Calculated properties

Formula; Space group; Case; Method; Remark; Result; measured
(010)-oriented NbScSi2 surface; Pmc2_1, no. 26; 15.6 Å film; r²SCAN; -; calculated band gap 0.00 eV; -
Cs2ZrBr3I3; R3m; neutral Cs vacancy (site 2 of 2), 36-atom cell; PBEsol; doubtful; "total spin moment ms of the cell 0.339 μB; maximum site-projected spin moment 0.021 μB"; -
Al2Ga; C2/c, no. 15; Al_Ga (q = 0), 36-atom cell; PBEsol; -; "average nearest-neighbor outward relaxation at the defect site -0.010 Å; largest displacement of a host atom 0.021 Å"; -
AgBa6BiN2; P-6m2, no. 187; -; LDA; doubtful: it includes the strain energy of another functional's geometry; formation energy from the elements -0.69 eV atom⁻¹; -
Ge; Ia-3; As substituting for Ge, 1 in 32; GFN1-xTB (tight binding); -; near-Fermi-level density of states (DOS, window half-width ≈ 0.4 eV) 0.282 states/eV per atom; -
N3TaV2; P-6m2, no. 187; O_N (next to 6 V), 8.33% O; WC; -; near-Fermi-level density of states (DOS, window half-width ≈ 0.4 eV) 0.160 states/eV per atom; -
Al3As2Ga5N3Sb3; P3m1, no. 156; -; MS2; -; near-Fermi-level density of states (DOS, window half-width ≈ 0.4 eV) 0.192 states/eV per atom; -
(10-10)-oriented AuCu3Sn4 surface; P-3m1, no. 164; 10.8 Å film; PBE+D3(BJ); -; calculated band gap 0.00 eV; -
(0001)-oriented corundum-type indium oxide surface; R-3c, no. 167; 9.8 Å film; r²SCAN; -; calculated minimum direct energy gap 1.920 eV; bulk In2O3 (Ia-3): band gap 2.93 eV (single crystal, photoelectron spectroscopy)
ordered Mg0.5Cd0.5O; P3m1, no. 156; -; AM05; -; hole effective mass mh* harmonically averaged over directions 0.635 m_0; -
B3 aluminum arsenide; -; Va_Al (q = 0), 54-atom cell; PBEsol; doubtful: the moment doesn't fit the electron count, so bands are partly filled on this k-mesh; "total spin moment ms of the cell 1.25 μB; maximum site-projected spin moment 0.213 μB"; -
Hf4TiS10; C2/m; sheet, 2 layers; PBE+D3(BJ); -; ionization potential (IP) 6.18 eV; -